Simulation summary

According to SevenNet-0 (machine-learned potential), HfZr2N3 (space group P2/m) (-0.75% biaxial strain in the (001) plane) has a cell volume per atom of 12.0 Å^3/atom.
At the PBE level, Cs₄PbCl₆ (space group R-3c) (remark: doubtful) shows a hole conductivity effective mass (directional harmonic mean) of 4.980 m0.
According to LAK, SiGe7 (space group P3m1) has a cell volume per atom of 23.7 Å^3/atom.
According to HSE06@PBE, ZnSn3O4 (space group P4mm) has a calculated electronic band gap of 1.52 eV.
At the LDA level, PbZnTe₂ (space group P3m1) (remark: doubtful: the gap is so narrow that the bands may be inverted) shows an average electron effective mass of 0.28 m0.
At the PBEsol level, Pt₃PdSi₄ (space group Pmc2₁) shows a maximum first-shell bond length around palladium of 2.899 Å.
At the GW (G0W0@PBE) level, In2PAs (space group P-4m2) (at 1 GPa) shows a calculated electronic band gap of 0.71 eV.
At the PBE level, Li₃In (space group Fm-3m) shows an electronic density of states near the Fermi level (within about 0.2 eV) of 0.405 states/eV per atom, a Fermi velocity averaged over the Fermi surface of 8.387 10⁵ m/s, a VRH shear modulus G of 14.72 GPa, an isotropic Young's modulus in the Voigt–Reuss–Hill (VRH) scheme of 37.08 GPa, an elastic constant C11 of 33.32 GPa and an elastic constant C12 of 21.86 GPa.
At the r²SCAN level, Sr₂HfPbO₆ (space group Fm-3m) shows a cell volume per atom of 14.5 Å^3/atom.
According to LDA, Sn₂CGe (space group Pmm2) (1.5 GPa) has a calculated electronic band gap of 0.00 eV.
According to PBEsol, NbTiO₄ (space group Pc) has an average nearest-neighbor distance at the 7-coordinate Ti site of 2.060 Å.
According to PBE, Zr₅CN₄ (space group C2/m) (+3% equibiaxial strain in (001)) has a calculated electronic band gap of 0.00 eV.
At the r2SCAN+rVV10 level, PdReS₄ (space group P2/m) shows an electronic density of states near the Fermi level (within about 0.2 eV) of 0.559 states/eV per atom.
At the LDA level, KAlTi2O6 (space group Amm2) (on the lattice of KAlZr2O6) shows an average electron effective mass of 2.06 m0.
According to PBE, SmPdGa₃ (space group I-4m2) has a cell volume per atom of 19.8 Å^3/atom.
According to r2SCAN+rVV10, La₂PtSnO₆ (space group R-3) (remark: doubtful: it includes the strain energy of another functional's geometry) has a formation energy from the elements of -2.40 eV/atom.
According to PBE, Cd3Zn2O5 (space group R-3m) (+2% uniaxial strain along [0001]) has a cell volume per atom of 12.2 Å^3/atom.
At the PBE level, NiSi (space group P6₃/mmc) shows a cell volume per atom of 12.9 Å^3/atom. When NiSi (Pnma) is measured, the volume is 12.09 Å³/atom (diffraction).
At the HSE06@PBE level, TlCl (space group Fm-3m) (+1.5% [001] uniaxial strain) shows a calculated electronic band gap of 3.32 eV. In experiments on unstrained TlCl (Pm-3m), the band gap is 3.2 eV (single crystal, luminescence excitation spectra).
According to r²SCAN, CaFeSiO4 (space group Pnma) has a net magnetization of 0.00 μB/atom.
At the r2SCAN+D4 level, AuIn2 (space group Fm-3m) shows a compression modulus of 74 GPa.
According to r²SCAN, BaCoF₄ (space group Cmc2₁) ((001)-plane biaxial strain: +1%, cell clamped out of plane) has a largest atomic spin magnetic moment of 2.769 μ_B, an energy relative to the unstrained structure of 0.774 meV/atom and a mean biaxial stress (tension positive) of 1.482 GPa. When unstrained BaCoF4 (Cmc21) is measured, the ordered moment is 3.4 μB (for Co, 4.7 K).
According to WC, Ag₅CuSn₂ (space group Pmm2) (+1.2% [100] uniaxial strain) has a calculated electronic band gap of 0.00 eV.
According to PBE+D3(BJ), ordered MoS₁.₅Se₀.₅ (space group Pmn2₁) (+1.5% equibiaxial strain in (010)) has an energy relative to the unstrained structure of 6.063 meV/atom and a mean biaxial stress (tension positive) of 3.756 GPa.